Computed values

InGaAl2S5O (P1), +3% biaxial strain in the (001) plane | r2SCAN meta-GGA (remark: doubtful) | hole mass (harmonic mean over directions): 1.019 m_e
zinc-blende AsGa (F-43m), -2% uniaxial strain along [001] | WC (remark: without LO-TO splitting) | highest zone-center phonon: 269 cm⁻¹; vs experimental value: unstrained AsGa (F-43m): highest zone-centre phonon 268.2 cm⁻¹ (far-infrared ellipsometry)
orthorhombic FeMnPdPt (Pmmm) | GGA-PBE (remark: doubtful: the average over energy may be far from the value at the Fermi level itself, and can even change the other way) | density of states within about 0.4 eV of the Fermi level: 0.796 states/eV per atom
hexagonal CO2 (P6222) | GGA-PBEsol | volume: 8.1 Å³ per atom; vs experimental value: CO2 (Pa-3): volume 14.82 Å³/atom (150 K, diffraction)